DFT results

revTPSS run on neodymium gallium oxide (NdGaO3) (Pnma, No. 62) finished: V/N = 11.7 A^3/atom [experiment: volume = 11.44 Å³/atom (diffraction)]
vdW-DF3-opt2 run on wurtzite ZnO (P63mc) finished: V/N = 12.0 A^3/atom [experiment: volume = 11.90 Å³/atom (293 K, diffraction)]